Formula	Symmetry	System	Theory	Remark	Result	observed
cubic CNb	-	+2.4% (001) biaxial strain	PBE	-	min. optical phonon freq. at Γ (imag. as negative) 444.2 cm⁻¹	-
TaNbSiGe	Pmm2	-	PBEsol	-	ΔE$_f$ -0.32 eV/atom	-
B2 CoFe	Pm$\bar{3}$m	P = 1.5 GPa	PBE	-	DOS within ~0.2 eV of E$_F$ 0.603 states/eV per atom; Fermi-surface average of v$_F$ 4.446 10⁵ m/s; spin polarisation near the Fermi level -50.24 %; maximum local spin moment 2.917 Bohr magnetons	CoFe (CuZn type, Pm-3m) at ambient pressure: ordered moment 3 μB (for Fe, ordered state)
ordered AlP$_{0.5}$As$_{0.5}$	R3m	-	PET-OMat-S (machine-learned potential)	-	bulk modulus 74 GPa	-
MgO$_3$Ti	P4mm	-	PBEsol+U	-	effective mass of electrons 0.54 m_e	-
AlCu$_2$Ti	P4mm	-	EAM (force field)	doubtful: it relaxed to a cell whose proportions differ from the given one's by over 8%	mean atomic volume 14.7 A^3/atom	AlCu2Ti (Fm-3m): volume 13.66 Å³/atom (diffraction)
Ba2CoMoO6	Fm-3m	at 5 GPa	SCAN	-	DOS within ~0.2 eV of E$_F$ 0.424 states/eV per atom; spin polarisation near the Fermi level -99.99 %; maximum local spin moment 2.661 Bohr magnetons	Ba2CoMoO6 (Fm-3m) at ambient pressure: ordered moment 2 μB (for Co, 4 K, neutron diffraction)
BCsMnO$_3$	P2$_1$3	-	PBE+U	-	ΔE$_f$ -2.41 eV/atom	-